Calculated properties

- BiSb3Te6 (R-3m, No. 166): G₀W₀@r2SCAN bandgap calculated with G0W0 0.62 eV [measured: BiSb3Te6 (alloy, R-3m): band gap 0.17 eV (FTIR absorption edge)]
- HgF2·H2O (Pcca, No. 54): G₀W₀@r2SCAN bandgap calculated with G0W0 3.79 eV
- VScO4 (P2/c, No. 13): G₀W₀@r2SCAN bandgap calculated with G0W0 3.42 eV [measured: VScO4 (I41/amd): optical gap 3.49 eV (77 K, lowest band of the luminescence excitation spectrum)]
- Be3Ba4SiO6N2 (C2/m, No. 12): G₀W₀@r2SCAN bandgap calculated with G0W0 4.51 eV
- TlF2 (P63mc): G₀W₀@r2SCAN bandgap calculated with G0W0 3.66 eV
- tetragonal TcTlO4: G₀W₀@r2SCAN bandgap calculated with G0W0 4.01 eV
- PbGeTeO6 (P312, No. 149): G₀W₀@r2SCAN bandgap calculated with G0W0 4.28 eV
- DyCsO2 (P63/mmc, No. 194): G₀W₀@r2SCAN (remark: 4f levels left out) bandgap calculated with G0W0 4.90 eV
- H4OHgF4 (P-3m1, No. 164): G₀W₀@r2SCAN bandgap calculated with G0W0 4.83 eV
- Ti12GeW2O32 (C2, No. 5): G₀W₀@r2SCAN bandgap calculated with G0W0 3.94 eV
- Sr3AlO4F (I4/mcm): G₀W₀@r2SCAN bandgap calculated with G0W0 7.11 eV
- AlSc3O6 (R-3, No. 148): G₀W₀@r2SCAN bandgap calculated with G0W0 7.26 eV
- MgBe2N2 (P-3m1), atoms: as cut: G₀W₀@r2SCAN bandgap calculated with G0W0 6.24 eV
- ZnSrBaTeO6 (F-43m, No. 216): G₀W₀@r2SCAN bandgap calculated with G0W0 3.58 eV
- SnCa2O4 (Pbam, No. 55): G₀W₀@r2SCAN bandgap calculated with G0W0 5.18 eV [measured: band gap 5.05 eV]
- RaBaO4 (P4/nmm, No. 129): G₀W₀@r2SCAN bandgap calculated with G0W0 4.85 eV
- InKSe2 (I4/mcm, No. 140): G₀W₀@r2SCAN bandgap calculated with G0W0 3.19 eV [measured: InKSe2 (C2/c): band gap 2.71 eV (film, UV/visible spectroscopy)]
- Ba12SrO20 (R-3, No. 148): G₀W₀@r2SCAN bandgap calculated with G0W0 5.84 eV
- GaHgS2Cl (I-4, No. 82): G₀W₀@r2SCAN bandgap calculated with G0W0 2.83 eV
- ZnTe: G₀W₀@r2SCAN bandgap calculated with G0W0 2.65 eV [measured: band gap 2.26 eV]
- Al6Li2FrSb3Te6 (P-4m2, No. 115): G₀W₀@r2SCAN bandgap calculated with G0W0 2.31 eV
- Al4Ge3Sb4SiO24 (Pmm2, No. 25): G₀W₀@r2SCAN bandgap calculated with G0W0 4.88 eV
- alpha-Ti4Bi2O11: G₀W₀@r2SCAN bandgap calculated with G0W0 3.83 eV [measured: optical gap 3.24 eV (monoclinic, powder, UV-Vis diffuse reflectance)]
- ScLu2Ba3Li3O9 (C2221, No. 20): G₀W₀@r2SCAN bandgap calculated with G0W0 5.10 eV
- TlSiAsO6 (P312, No. 149): G₀W₀@r2SCAN bandgap calculated with G0W0 3.50 eV
- Tm7P3S6 (P-31m, No. 162), against: TiO2: G₀W₀@r2SCAN (remark: 4f levels left out) bandgap calculated with G0W0 1.46 eV
- Cs3BaSrBiO6 (C2): G₀W₀@r2SCAN bandgap calculated with G0W0 3.42 eV
- Zn3RaO4 (P2/c, No. 13): G₀W₀@r2SCAN bandgap calculated with G0W0 3.55 eV
- Ga4Na3KTe8 (P21, No. 4), against: water: G₀W₀@r2SCAN bandgap calculated with G0W0 2.81 eV
- Ba3As2S6 (R3c, No. 161), against: CdTe: G₀W₀@r2SCAN bandgap calculated with G0W0 3.48 eV
- MgBa2Se3 (Pnma, No. 62): G₀W₀@r2SCAN bandgap calculated with G0W0 3.63 eV
- TaSrBaRb3O6 (C2, No. 5): G₀W₀@r2SCAN bandgap calculated with G0W0 5.07 eV